Simulation summary

NaIn2TiBr6 in #2 by r2SCAN+U+rVV10 -> calculated least direct gap 1.61 eV
C20H20Br4O8 in #2 by r2SCAN+rVV10 shifted to the HSE06 gap -> refractive index at long wavelengths 1.89, electronic permittivity 3.57, refractive index at 589 nm 2.45, birefringence at long wavelengths 0.597, birefringence at 589 nm 1.813, onset of direct absorption at 1 per μm 2.25 eV
C6H14Cl2FeNO5 in #2 by r2SCAN+rVV10 -> mean Bader basin volume (N) 8.9 Å³, mean Bader basin volume (H) 5.4 Å³, mean Bader basin volume (Fe) 8.5 Å³, mean Bader basin volume (C) 7.9 Å³, mean Bader basin volume (O) 16.3 Å³, mean Bader basin volume (Cl) 32.8 Å³
CoTa2O6 (cobalt tantalate) in #150 by r2SCAN+U -> mean electron effective mass 3.40 electron masses
MnHfF6 in #12 by r2SCAN+U+rVV10 -> nearest neighbours (Hf–F) 2.00 Å, nearest neighbours (Mn–F) 2.06 Å
KGeICl2 in #11 by r2SCAN+rVV10 shifted to the HSE06 gap -> refractive index at 589 nm (perpendicular to the ab plane) 1.90, refractive index at 589 nm (along b) 1.98, refractive index at 589 nm (along a) 2.77
rock-salt tin(II) telluride by r2SCAN+rVV10 -> electrons per atom (filled shells, Sn 5s) 1.9, band centre from the Fermi level (filled shells, Sn 5s) -6.79 eV, electrons per atom (filled shells, Sn 5p) 2.0, electrons per atom (filled shells, Te 5s) 1.8, band centre from the Fermi level (filled shells, Te 5s) -11.93 eV, electrons per atom (filled shells, Te 5p) 4.3
CsK2PuCl6 in #146 by r2SCAN+U -> mean Bader charge (Cs) 0.88 e, mean Bader charge (K) 0.87 e, mean Bader charge (Pu) 2.07 e, mean Bader charge (Cl) -0.78 e
K2Cu2TiS4 in P42/mcm by DFT (r2SCAN) -> calculated least direct gap 2.01 eV [expt.: band gap 2.04 eV (optical absorption)]
NaCrW2O8 in #13 by r2SCAN+U -> quadrupole coupling size (Cr) 1.70 MHz, highest NQR line (Cr) 0.875 MHz, field gradient Vzz (W) 18.9 ×10²¹ V/m², field gradient's asymmetry (W) 0.96
Sr2ZnAl3 in #25 by DFT (r2SCAN) -> interband ε2 (0.5 eV) 37, interband ε2 (0.75 eV) 15, interband ε2 (1 eV) 14, interband ε2 (1.25 eV) 15, interband ε2 (1.5 eV) 20, interband ε2 (2 eV) 11
Ca2Fe2Co3C4 in Fmmm by DFT (r2SCAN) -> mean Bader basin volume (Ca) 11.7 Å³, mean Bader basin volume (Fe) 9.4 Å³, mean Bader basin volume (Co) 11.0 Å³, mean Bader basin volume (C) 10.2 Å³